Simulation summary

| Compound | Space group | Case | Theory | Mean atomic volume [Å³/atom] | measured |
|---|---|---|---|---|---|
| alpha-Ge | - | biaxial ε∥ = +1.5%, (001) plane | Tersoff (force field) | 23 | unstrained Ge (Fd-3m): volume = 22.64 Å³/atom (298 K, diffraction) |
| cubic BAs | #216 | - | SCAN | 14 | volume = 13.63 Å³/atom (diffraction) |